As measured, Cu2ZnGeSe4 (tetragonal) has a band gap of 1.63 eV. PBE0 predicts that stannite-type CZGSe (remark: doubtful) has a computed widest DOS gap near the Fermi level E$_{F}$ of 1.473 eV.

In experiments on undoped ScVO4 (I41/amd), the optical gap is 3.49 eV (77 K, lowest band of the luminescence excitation spectrum). HSE06 gives substitutional Li on the Sc site (Li$_{Sc}$) in zircon-type scandium orthovanadate (substituted fraction x = 1/6) a computed widest DOS gap near the Fermi level E$_{F}$ of 3.134 eV, a computed energy separation between the highest filled and lowest empty states of 0.385 eV and a maximum spin magnetic moment on a single atom of 0.430 μB.

LC-ωPBE gives SrZrGe2O7 (C2) a computed widest DOS gap near the Fermi level E$_{F}$ of 11.46 eV and a computed energy separation between the highest filled and lowest empty states of 11.46 eV.

HSE06 predicts that In5Al3P3As5 (Pm) has a computed widest DOS gap near the Fermi level E$_{F}$ of 1.530 eV and a computed energy separation between the highest filled and lowest empty states of 1.530 eV.

DD-RSH-CAM gives monoclinic Ga$_{2}$Cu$_{2}$SeTe$_{3}$ (C2, no. 5) a computed widest DOS gap near the Fermi level E$_{F}$ of 1.529 eV and a computed energy separation between the highest filled and lowest empty states of 1.529 eV.

Experimentally, CaMoO4 (I41/a) has a band gap of 3.79 eV (tetragonal scheelite, powder, UV-vis diffuse reflectance). HISS predicts that scheelite-type calcium molybdenum oxide has a computed widest DOS gap near the Fermi level E$_{F}$ of 5.897 eV and a computed energy separation between the highest filled and lowest empty states of 5.897 eV.

HSE06 gives a neutral O vacancy (V$_{O}$) (next to 3 Al and 1 Zn) in rhombohedral Al$_{3}$InZn$_{2}$O$_{8}$ (R-3m, no. 166) (supercell of 28 atoms) a computed widest DOS gap near the Fermi level E$_{F}$ of 2.295 eV and a computed energy separation between the highest filled and lowest empty states of 2.295 eV.

In experiments on In5CuS4Se4 (phase not stated), the band gap is 1.3 eV (film, spray pyrolysis). r²SCANh predicts that a neutral S-on-Se antisite defect (S$_{Se}$) in tetragonal In$_{5}$CuS$_{4}$Se$_{4}$ (P-42m, no. 111) (supercell of 28 atoms) has a computed widest DOS gap near the Fermi level E$_{F}$ of 1.246 eV and a computed energy separation between the highest filled and lowest empty states of 1.246 eV.

Experimentally, AgCNS (C2/c) has a band gap of 3.4 eV (powder, nanostructure, diffuse reflectance). PBEsol gives substitutional Ti on the Ag site (Ti$_{Ag}$) in orthorhombic AgCNS (substituted fraction x = 1/8) (remark: doubtful) a computed widest DOS gap near the Fermi level E$_{F}$ of 0.884 eV.

HSE06 gives a neutral As-on-In antisite defect (As$_{In}$) (site 3 of 4) in orthorhombic Al$_{2}$In$_{4}$P$_{3}$As$_{3}$ (Pmm2, no. 25) (supercell of 24 atoms) a computed widest DOS gap near the Fermi level E$_{F}$ of 0.686 eV and a computed energy separation between the highest filled and lowest empty states of 0.686 eV.

SG4 gives Bi4As2S3 (P-3m1) a computed widest DOS gap near the Fermi level E$_{F}$ of 0.441 eV and a computed energy separation between the highest filled and lowest empty states of 0.441 eV.

r2SCAN predicts that substitutional Cl on the O site (Cl$_{O}$) (site 1 of 3) in monoclinic Pb$_{2}$NaO$_{6}$I (P2$_{1}$/c, no. 14) (substituted fraction x = 1/24) (remark: doubtful) has a computed widest DOS gap near the Fermi level E$_{F}$ of 1.497 eV.

In the lab, undoped Cu2CdSnSe4 (I-42m) shows a band gap of 0.96 eV. HSE06 gives substitutional S on the Se site (S$_{Se}$) in stannite copper cadmium tin selenide (substituted fraction x = 1/16) (remark: doubtful) a computed widest DOS gap near the Fermi level E$_{F}$ of 0.650 eV.

In experiments on undoped HfBaN2 (P4/nmm), the band gap is 2.17 eV (polycrystal, optical absorption edge). HSE06 gives substitutional Ge on the N site (Ge$_{N}$) (6-fold site) in tetragonal HfBaN$_{2}$ (P4/nmm, no. 129) (substituted fraction x = 1/16) (remark: doubtful: a hybrid seldom loses a moment, so this one has probably kept a false state from its start) a computed widest DOS gap near the Fermi level E$_{F}$ of 0.988 eV, a computed energy separation between the highest filled and lowest empty states of 0.000 eV, a net spin magnetisation per cell of 0.000 μB and a maximum spin magnetic moment on a single atom of 0.000 μB.

HSE06 predicts that hexagonal PdSrTe (P6$_{3}$/mmc, no. 194) has a computed widest DOS gap near the Fermi level E$_{F}$ of 0.466 eV and a computed energy separation between the highest filled and lowest empty states of 0.466 eV.

PBEsol+D3(BJ) predicts that hexagonal ZnRbP (P-6m2, no. 187) has a computed widest DOS gap near the Fermi level E$_{F}$ of 0.645 eV and a computed energy separation between the highest filled and lowest empty states of 0.645 eV.

HSEsol gives substitutional Be on the Mg site (Be$_{Mg}$) in orthorhombic Hg$_{2}$MgTe$_{3}$ (Imm2, no. 44) (substituted fraction x = 1/5) a computed widest DOS gap near the Fermi level E$_{F}$ of 0.913 eV and a computed energy separation between the highest filled and lowest empty states of 0.913 eV.

HSE06 predicts that a neutral O self-interstitial (O$_{i}$) in triclinic BiLa$_{2}$O$_{5}$ (P1, no. 1) (supercell of 32 atoms) has a computed widest DOS gap near the Fermi level E$_{F}$ of 2.493 eV and a computed energy separation between the highest filled and lowest empty states of 2.493 eV.

r2SCAN gives orthorhombic Zn$_{3}$HgSe$_{4}$ (Pmn2$_{1}$, no. 31) a computed widest DOS gap near the Fermi level E$_{F}$ of 1.114 eV and a computed energy separation between the highest filled and lowest empty states of 1.114 eV.

LDA gives rhombohedral W$_{2}$Ba$_{3}$O$_{9}$ (R-3c, no. 167) a computed widest DOS gap near the Fermi level E$_{F}$ of 3.393 eV and a computed energy separation between the highest filled and lowest empty states of 3.393 eV.

HSE06 gives a neutral Sc vacancy (V$_{Sc}$) (site 1 of 4) in orthorhombic GaSc$_{5}$Y$_{2}$N$_{8}$ (C222, no. 21) (supercell of 32 atoms) a computed widest DOS gap near the Fermi level E$_{F}$ of 1.664 eV and a computed energy separation between the highest filled and lowest empty states of 0.000 eV.

PBEsol predicts that substitutional Bi on the Mg site (Bi$_{Mg}$) in tetragonal magnesium dicarbide (MgC$_{2}$) (P4$_{2}$/mnm, no. 136) (substituted fraction x = 1/16) has a computed widest DOS gap near the Fermi level E$_{F}$ of 1.611 eV and a computed energy separation between the highest filled and lowest empty states of 0.000 eV.

DSH predicts that ScAlO3 perovskite (Pnma) has a computed widest DOS gap near the Fermi level E$_{F}$ of 8.325 eV and a computed energy separation between the highest filled and lowest empty states of 8.325 eV.

DSH gives rhombohedral TaLaBa$_{2}$O$_{6}$ (R-3, no. 148) a computed widest DOS gap near the Fermi level E$_{F}$ of 6.204 eV and a computed energy separation between the highest filled and lowest empty states of 6.204 eV.